{"compound": "Ru3WNb2Ti2", "space_group": "I4mm", "method": "MACE-MPA-0 (machine-learned potential)", "GH [GPa]": 80.87, "aggregate Young's modulus Y (VRH) [GPa]": 215.9, "Γ-point frequency of the computational cell's topmost phonon branch [cm-1]": 290.7, "E_rel (reference: P4mm ordering, 17% unlike pairs) [meV atom⁻¹]": -22.86, "Poisson's ratio from the Hill-averaged bulk and shear moduli": 0.335, "polycrystalline longitudinal sound velocity [km s⁻¹]": 5.661}
{"compound": "Ni2Sc", "space_group": "Fd-3m", "system": "-2% strain applied along the [001] axis", "measured": "unstrained Ni2Sc (Fd-3m): volume 13.72 Å³/atom (diffraction)", "method": "PET-OMAD-S (machine-learned potential)", "atomic volume [A^3/atom]": 13.1}
{"compound": "cubic antiperovskite Ca3GeO", "space_group": "Pm-3m", "method": "hybrid DFT (HSE06)", "E_onset (α = 10 μm⁻¹) [eV]": 1.552, "reflectance at 589 nm [%]": 34.26, "real part of the complex refractive index at 589 nm": 3.461, "extinction coefficient κ (λ = 589 nm)": 1.075, "real part of the complex refractive index at 193 nm": 0.880, "extinction coefficient κ (λ = 193 nm)": 1.436}
{"compound": "Ti2CrGa2", "space_group": "P4/mbm", "method": "optB86b-vdW", "average DOS within approximately ±0.2 eV of the Fermi level [states/eV per atom]": 0.913, "spin polarization near the Fermi level [%]": -46.94, "max. atomic spin moment ms [μ_B]": 2.074}
{"compound": "AgNCO", "space_group": "Cmcm", "system": "under 2 GPa pressure", "method": "r2SCAN+D3(BJ)", "first-shell O bond distance (max.) [Å]": 1.241, "relative volume variation [%]": -7.268}
{"compound": "GaSbAl4N2P4", "space_group": "Cm", "method": "DFT-PBEsol", "remark": "without LO-TO splitting", "highest phonon wavenumber at q = 0 (without LO–TO splitting) [cm-1]": 731}
{"compound": "Zn4Ru4MgLi3", "space_group": "Cm", "method": "DFT (r2SCAN)", "formation energy per atom [eV per atom]": 0.02}
{"compound": "Cu3LaO4", "space_group": "Pm-3n", "method": "MACE-MPA-0 (machine-learned potential)", "GH [GPa]": 53.02, "aggregate Young's modulus Y (VRH) [GPa]": 142.5, "elastic constant C11 [GPa]": 243.1, "elastic constant C12 [GPa]": 107.2, "elastic constant C44 [GPa]": 44.87, "Poisson's ratio from the Hill-averaged bulk and shear moduli": 0.344}
{"compound": "InTe", "space_group": "Pm-3m", "method": "SCAN", "average DOS within approximately ±0.2 eV of the Fermi level [states/eV per atom]": 0.626, "mean Fermi speed [10⁵ m/s]": 7.426}
{"compound": "Rb2I3BrF2", "space_group": "Amm2", "system": "Amm2 site ordering, fraction of unlike pairs = 0%", "method": "hybrid DFT (HSE06)", "atomic volume [A^3/atom]": 35.4}
{"compound": "CH6N3O4Re", "space_group": "P-1", "system": "under 6 GPa pressure", "method": "r2SCAN+D3(BJ)", "first-shell O bond distance (max.) [Å]": 2.103, "relative volume variation [%]": -15.71}
{"compound": "alpha-V2O5", "space_group": "Pmmn", "measured": "formation enthalpy -1600 kJ/mol (298 K)", "method": "DFT (r2SCAN)", "remark": "doubtful: it includes the strain energy of another functional's geometry", "formation energy per atom [eV per atom]": -2.44}
{"compound": "MoNbTaZrS8", "space_group": "Cm", "method": "r2SCAN+D3(BJ)", "average DOS within approximately ±0.4 eV of the Fermi level [states/eV per atom]": 0.494}
{"compound": "AgCu2", "space_group": "C2/m", "method": "PET-OMat-S (machine-learned potential)", "lowest optical phonon frequency at Γ (imaginary shown as negative) [cm-1]": 60.88}
{"compound": "FeZnO2", "space_group": "Pmmm", "method": "EV93", "magnetic moment per atom [Bohr magnetons per atom]": 0.00}
{"compound": "C4H4TlI3N2", "space_group": "P-1", "system": "under 4 GPa pressure", "method": "r2SCAN+D3(BJ)", "calculated lowest direct band-gap energy E_dir [eV]": 1.727}
{"compound": "CuInTe2", "space_group": "Pmn21", "measured": "CuInTe2 (I-42d): formation enthalpy -107.1 kJ/mol", "method": "PET-OMAD-S (machine-learned potential)", "formation energy per atom [eV per atom]": -0.17}
{"compound": "MnI2", "space_group": "C2/m", "system": "on the lattice of MnAt2", "measured": "MnI2 (P-3m1): band gap 4.4 eV (film, 1 layer, scanning tunnelling microscopy and spectroscopy)", "method": "r2SCAN+rVV10", "calculated band gap [eV]": 2.38}
{"compound": "Pb3SiC6", "space_group": "R3m", "method": "r2SCAN+rVV10", "average DOS within approximately ±0.2 eV of the Fermi level [states/eV per atom]": 0.269}
{"compound": "CdHgSe2", "space_group": "P4/mmm", "system": "on the lattice of CdHgS2", "method": "DFT (LDA)", "elastic constant C13 [GPa]": 80.76, "elastic constant C33 [GPa]": 279.4, "elastic constant C44 [GPa]": 22.56, "Poisson's ratio from the Hill-averaged bulk and shear moduli": 0.367, "polycrystalline longitudinal sound velocity [km s⁻¹]": 4.523, "transverse elastic wave velocity in the polycrystal [km s⁻¹]": 2.075}
{"compound": "Ru2Ge3", "space_group": "R-3c", "system": "biaxially strained by +0.5% in the (10-10) plane", "measured": "unstrained Ru2Ge3 (high-temperature, P-4c2): band gap 0.34 eV (thermal gap)", "method": "mTASK", "calculated band gap [eV]": 0.34}
{"compound": "Sc5RbTe4Se4", "space_group": "Cm", "system": "under biaxial strain of +3.6% in the (001) plane, other dimensions fixed", "method": "DFT (r2SCAN)", "nearest-neighbor distance averaged over all atoms [Å]": 2.857, "shortest Rb–neighbor distance in the first coordination shell [Å]": 3.782, "first-shell Rb bond distance (max.) [Å]": 4.615}
{"compound": "AlGeP", "space_group": "P3m1", "method": "PET-OMat-S (machine-learned potential)", "remark": "without LO-TO splitting", "highest phonon wavenumber at q = 0 (without LO–TO splitting) [cm-1]": 425}
{"compound": "In2MnBa2O6", "space_group": "R-3m", "method": "DFT (LDA)", "max. atomic spin moment ms [μ_B]": 2.718}
{"compound": "Cd2TeCl2", "space_group": "P-3m1", "method": "rev-vdW-DF2", "calculated band gap [eV]": 0.00}
{"compound": "ZnCaAs", "space_group": "C2/m", "method": "DFT (r2SCAN)", "formation energy per atom [eV per atom]": -0.90}
{"compound": "Zr2SnS6", "space_group": "P-3m1", "method": "B3LYP", "calculated lowest direct band-gap energy E_dir [eV]": 2.853}
{"compound": "AlZnAg2Te4", "space_group": "Aem2", "method": "OFR2", "remark": "doubtful: it includes the strain energy of another functional's geometry", "energy difference ΔE with respect to the I-4 ordered configuration [meV atom⁻¹]": 9.657}
{"compound": "NbTa3O10", "space_group": "P1", "system": "-3% strain applied along the [100] axis", "method": "DD-RSH-CAM", "calculated band gap [eV]": 5.05}
{"compound": "SnCo2Hf", "space_group": "P42/mmc", "method": "PET-OMat-S (machine-learned potential)", "B0 [GPa]": 134}
{"compound": "CaS2", "space_group": "Pna21", "method": "r2SCAN+D3(BJ)", "θD from the mean sound velocity [K]": 351.2}
{"compound": "Al3Pd4La", "space_group": "R-3m", "method": "PET-OMat-S (machine-learned potential)", "atomic volume [A^3/atom]": 18.0}